formula & space group & system & method & remark & maximum zone-center phonon frequency (no LO-TO splitting) [cm-1] & expt. \\
\hline
monoclinic Co3NiTe4 & P2/m & - & MACE-MPA-0 (machine-learned potential) & without LO-TO splitting & 219 & - \\
tetragonal C2MoTa & P4/mmm & - & MACE-MPA-0 (machine-learned potential) & without LO-TO splitting & 425 & - \\
rhombohedral Mn3Na2O8V & R-3m & - & PET-OMat-S (machine-learned potential) & without LO-TO splitting & 620 & - \\
SnTe & - & sheet & SevenNet-l3i5 (machine-learned potential) & without LO-TO splitting & 126 & - \\
trigonal C2NbSi & P3m1 & - & PET-OMat-S (machine-learned potential) & without LO-TO splitting & 772 & - \\
α-quartz BeF2 & P3121 & sheared by +0.75% between the [11-20] and [0001] axes & PBE & without LO-TO splitting & 848 & - \\
NiAs-type MnSe & P63/mmc & - & PBE & without LO-TO splitting & 191 & - \\
WNbS2Se2 & P-6m2 & - & GFN1-xTB (tight binding) & without LO-TO splitting & 433 & - \\
ZrS2 & - & sheet & PBE & without LO-TO splitting & 333 & - \\
monoclinic AlCu2InO4 & C2/m & - & PBE & without LO-TO splitting & 680 & - \\
tetragonal Cd2Mg2O3S & P4/mmm & - & MACE-MPA-0 (machine-learned potential) & without LO-TO splitting & 585 & - \\
cubic GeO4Si & F-43m & using the HfSiO4 cell parameters & PBE & without LO-TO splitting & 804 & - \\
cubic AlGa3P4 & P-43m & - & r²SCAN & without LO-TO splitting & 434 & - \\
CoNiSi4 & P4/mmm & -4.5% biaxial strain in the (001) plane & SevenNet-0 (machine-learned potential) & without LO-TO splitting & 367 & - \\
cubic KO3Ta & - & biaxially strained by -1% in the (001) plane & SevenNet-l3i5 (machine-learned potential) & without LO-TO splitting & 541 & unstrained KO3Ta (Pm-3m): highest zone-centre phonon 546 cm⁻¹ (single crystal, 300 K, hyper-Raman scattering) \\
monoclinic GeSi7Sn4 & Cm & - & PET-OMat-S (machine-learned potential) & without LO-TO splitting & 429 & - \\